Computed values

formula, space group, system, theory, computed E_g^dir [eV], expt.
K2Sb2Al2O7, P-3m1, -, HSE06, 4.750, -
wurtzite AlN, P63mc, -0.5% biaxial strain in the (10-10) plane, PBE+D3(BJ), 4.409, unstrained AlN (P63mc): band gap = 6.02 eV
hexagonal zinc sulphide, -, under biaxial strain of +0.75% in the (0001) plane, LDA, 2.031, "unstrained ZnS (2H, P63mc): band gap = 3.89 eV"
rock-salt SrTe, Fm-3m, -, HSE06@PBE, 3.228, smallest direct gap = 3.6 eV (optical spectroscopy)